- Heusler AlRu2Ti [Fm-3m, No. 225]: PBE bulk modulus K 210 GPa
- CdHfBr6 [R3]: PBE+D3(BJ) bulk modulus K 13 GPa
- AlB2-type NbB2: PET-MAD-S 1.6 (machine-learned potential) bulk modulus K 198 GPa
- Zn2SSe [R3m]: LDA bulk modulus K 78 GPa
- rhombohedral Al2InYN4 [R3m, No. 160]: PET-OMAD-S+D3(BJ) (machine-learned potential) bulk modulus K 200 GPa
- orthorhombic TiSiO4 [Cmmm, No. 65]: r²SCAN bulk modulus K 269 GPa
- monoclinic ordered Zr0.25Ti1.75N [Cm, No. 8]: GFN1-xTB (tight binding) (remark: doubtful: it relaxed to a cell whose proportions differ from the given one's by over 8%) bulk modulus K 188 GPa
- orthorhombic ordered PbGe0.5Si0.5O4 [Cmm2, No. 35]: PBEsol bulk modulus K 178 GPa
- hexagonal diamond Sn [P63/mmc]: PET-MAD-S 1.6 (machine-learned potential) bulk modulus K 39 GPa [expt.: Sn (I41/amd): bulk modulus = 53 GPa]
- rhombohedral ordered Ga0.75Al0.25Bi [R3m, No. 160]: PET-OMAD-S (machine-learned potential) bulk modulus K 40 GPa
- TaNbP2 [P-6]: PET-OMAD-S (machine-learned potential) bulk modulus K 144 GPa
- cubic SrTiO3 [Pm-3m]: LAK bulk modulus K 179 GPa [expt.: bulk modulus = 176 GPa (tausonite, powder, isothermal, static compression)]
- rock-salt YSb: PET-OMat-S (machine-learned potential) bulk modulus K 59 GPa [expt.: bulk modulus = 58 GPa]
- delta-NbN: PBEsol bulk modulus K 329 GPa [expt.: bulk modulus = 319 GPa (on a polycrystal)]
- orthorhombic Al3PAsSb [Imm2, No. 44]: PET-MAD-S 1.6+D3(BJ) (machine-learned potential) bulk modulus K 66 GPa
- tetragonal Mo2Nb [I4/mmm, No. 139]: optB88-vdW bulk modulus K 234 GPa
- Ge7Sn [P3m1]: GFN1-xTB (tight binding) bulk modulus K 67 GPa
- hexagonal Mo2WC3 [P-6m2, No. 187]: r²SCAN bulk modulus K 377 GPa
- rhombohedral AlCu [R-3m, No. 166]: r²SCAN bulk modulus K 124 GPa
- orthorhombic YLu2N3 [Immm, No. 71]: SevenNet-0 (machine-learned potential) bulk modulus K 157 GPa
- 1T-HfS2: PBE+D3(BJ) bulk modulus K 39 GPa [expt.: bulk modulus = 31.9 GPa]
- hexagonal AlInTe3 [P63/mmc, No. 194]: PBE bulk modulus K 42 GPa
- cubic As [Im-3m, No. 229]: PBEsol bulk modulus K 96 GPa [expt.: As (R-3m): bulk modulus = 59 GPa]
- tetragonal CrWO6 [P4/mmm, No. 123]: PET-OMat-S (machine-learned potential) bulk modulus K 141 GPa